Calculated properties

When cubic perovskite YAlO3 (Pm-3m) is calculated with PBEsol, the bulk modulus B is 216 GPa. As measured, YAlO3 (GdFeO3-type perovskite, Pnma) has a bulk modulus of 192 GPa (isothermal, from high-pressure compression).

We ran PET-OMAD-S (machine-learned potential) on InGa$_{2}$NAs$_{2}$ (P3m1, no. 156) and found that its mean atomic volume is 20.3 Å3/atom.

We ran PBEsol on CsCdN$_{3}$O$_{6}$ (R3, no. 146) (remark: without LO-TO splitting) and found that its top zone-centre optical mode is 1384 cm⁻¹.

We ran r2SCAN on TiNbGe$_{2}$ (Cmmm, no. 65) (at 2.5 GPa) and found that its mean atomic volume is 16.1 Å3/atom.

When SbAlO3 (P4mm) (at 1 GPa) is calculated with LDA, the computed energy gap is 0.98 eV.

When KGdIr$_{2}$Se$_{6}$ (P4/mmm, no. 123) (+2.4% isotropic strain within the (001) plane) is calculated with PET-OMat-S (machine-learned potential), the mean biaxial stress (tension positive) is 2.201 GPa.

When Li$_{2}$BiCoO$_{4}$ (Cm, no. 8) is calculated with r2SCAN, the net spin moment is 0.00 Bohr magnetons per atom.

When BaSrZrTiO$_{6}$ (P4$_{2}$/mmc, no. 131) is calculated with PBEsol, the average electron effective mass is 0.58 m_e.

When In2GaSb3 (Cm) is calculated with PBE+D3, the computed energy gap is 0.00 eV.

When matlockite PbFCl (-1% isotropic strain within the (100) plane) is calculated with PBEsol, the mean atomic volume is 19.7 Å3/atom. As measured, unstrained PbFCl (P4/nmm) has a volume of 20.40 Å³/atom (diffraction).

When A7 antimony (+2.4% isotropic strain within the (0001) plane) is calculated with LDA, the energy relative to the unstrained structure is 10.38 meV atom⁻¹ and the mean biaxial stress (tension positive) is 2.369 GPa.

When Al₄TeSeS₂ (P3m1) is calculated with LDA, the computed lowest direct bandgap is 0.949 eV.

We ran r²SCAN+D3(BJ) on cubic ruthenium tetroxide (at 1 GPa) and found that its lattice parameter along the a axis is 8.200 Å, its theoretical density is 3.977 g cm⁻³, its average nearest-neighbour interatomic distance is 1.688 Å, its smallest first-neighbour distance of oxygen is 1.688 Å, its largest O–ligand distance in the first coordination shell is 1.688 Å and its volumetric strain is -5.104 %. In the lab, RuO4 (brown) at ambient pressure shows a density of 3.29 g/cm³.

When ZrV$_{2}$ (Fd$\bar{3}$m, no. 227) (cell parameters taken from ZrFe$_{2}$) is calculated with PBEsol (remark: without LO-TO splitting), the top zone-centre optical mode is 366 cm⁻¹.

We ran PBEsol on lithium niobate (LiNbO$_{3}$) (C2/m, no. 12) (+0.5% [010] uniaxial strain) and found that its lattice parameter along the a axis is 5.018 Å, its length of lattice vector b is 9.678 Å, its unit cell dimension c is 5.049 Å, its theoretical density is 4.085 g cm⁻³, its average nearest-neighbour interatomic distance is 1.965 Å and its smallest first-neighbour distance of lithium is 2.034 Å. In the lab, unstrained LiNbO3 (R3c) shows a density of 4.635 g/cm³ (single crystal, 298 K, stoichiometric composition).

When TiSi$_{2}$C$_{2}$Sn (P3m1, no. 156) is calculated with PBE (remark: doubtful: it includes the strain energy of another functional's geometry), the enthalpy of formation is 0.14 eV per atom.